Simulation summary

Ni3Fe [Pmmn], -3% biaxial strain in the (001) plane by GAM => net magnetization 1.18 μB/atom [experimental value: unstrained Ni3Fe (Pm-3m): saturation moment per atom = 1.183 μB (magnetic induction)]
Y<sub>2</sub>MnAl<sub>4</sub>Ge<sub>2</sub> [I4/mmm] by optPBE-vdW => net magnetization 0.15 μB/atom
CoPt [P-3m1], +0.5% biaxial strain in the (0001) plane by GGA-PBEsol => net magnetization 1.05 μB/atom [experimental value: unstrained CoPt (tetragonal, P4/mmm): saturation moment per atom = 1.18 μB (low temperature)]
Ta2Mn3Al [P4/mmm], -1.2% biaxial strain in the (110) plane by rMS-RPBEl => net magnetization 0.28 μB/atom
VAu<sub>3</sub> [Pm-3m], on the lattice of VPt3 by GGA-PBEsol => net magnetization 0.85 μB/atom
C<sub>14</sub>H<sub>16</sub>Cu<sub>2</sub>N<sub>8</sub>S<sub>4</sub> [P-1] by MN15 => net magnetization 0.05 μB/atom
Fe5Ni4Si3 [Imm2], Imm2 order with 83% unlike pairs by GGA-PBEsol => net magnetization 0.65 μB/atom
CsVAs2O7 [C2], +3% biaxial strain in the (010) plane by LAK => net magnetization 0.18 μB/atom
Mn2N [Pbcn], spins ferromagnetic by HSE06 => net magnetization 1.78 μB/atom
MnRu<sub>2</sub>PdCo<sub>2</sub> [P4mm], on the lattice of MnFe2PdCo2 by GGA-PBEsol => net magnetization 1.01 μB/atom
Co3Bi [I4/mmm] by GGA-PBEsol => net magnetization 0.64 μB/atom
ReS4Se2Ta2 [P3m1] by BEEF-vdW (remark: doubtful: the cell isn't fully relaxed) => net magnetization 0.00 μB/atom
Co<sub>7</sub>MnNi<sub>2</sub> [P3m1] by GGA-PBEsol (remark: doubtful) => net magnetization 1.06 μB/atom
CaCoNiGe<sub>2</sub> [I-4m2], -1% biaxial strain in the (001) plane by HSE06 => net magnetization 0.25 μB/atom
SrFeAlSe<sub>4</sub> [P4/nbm] by GGA-PBEsol => net magnetization 0.68 μB/atom
MnAu<sub>3</sub>Ga [P2<sub>1</sub>/m], spins ferromagnetic by TASK => net magnetization 0.89 μB/atom
ordered VS<sub>0.5</sub>Se<sub>1.5</sub> [Pmm2] by HSEsol => net magnetization 0.33 μB/atom
RuGaH6 [R-3] by PBEsol+SOC => net magnetization 0.12 μB/atom
MgNiGaO<sub>4</sub> [Imma] by r2SCAN+rVV10 => net magnetization 0.14 μB/atom
MnPt4Cd3 [Pmmm] by BEEF-vdW => net magnetization 0.58 μB/atom
LaRh<sub>2</sub>O<sub>6</sub> [P-31m], -2.4% biaxial strain in the (10-10) plane by GGA-PBEsol => net magnetization 0.26 μB/atom
Fe<sub>3</sub>Ge [Pm-3m], +2% uniaxial strain along [001], other dimensions held by WC => net magnetization 1.56 μB/atom [experimental value: unstrained Fe3Ge (cubic L1_2 (ε1), Pm-3m): saturation moment per atom = 1.65 μB (0 K)]
Fe<sub>6</sub>PtPd [Fm-3m], +1.5% uniaxial strain along [001] by GGA-PBEsol => net magnetization 2.06 μB/atom
FeCSi [C2/m] by r²SCAN (remark: not the ground state) => net magnetization 0.22 μB/atom